Computed values

compound & space group & case & method & volume per atom [Å³/atom] & experimental value \\
\hline
PbThLi2Se4 & P2/m & - & DFT (r2SCAN) & 25.6 & - \\
molybdenum mononitride (MoN) & P63/mmc & biaxial ε_∥ = +1.2%, (10-10) plane & hybrid DFT (HSE06) & 9.9 & unstrained MoN (P63mc): volume 10.01 Å³/atom (diffraction) \\
Ag2Y2Te & Amm2 & - & DFT (r2SCAN) & 26.6 & - \\
CdAuNi2 & P4/mmm & - & DFT-PBEsol & 14.0 & - \\
AlCuTa & P4/nmm & - & PET-OMat-S (machine-learned potential) & 15.6 & - \\
GaAl3PAs2Sb & P1 & - & GFN1-xTB (tight binding) & 22.9 & - \\
Ni3Mo & P63/mmc & - & MACE-MPA-0 (machine-learned potential) & 12.0 & Ni3Mo (Pmmn): volume 11.90 Å³/atom (diffraction) \\
AuHf4N2S & P-6m2 & - & BLYP & 15.9 & - \\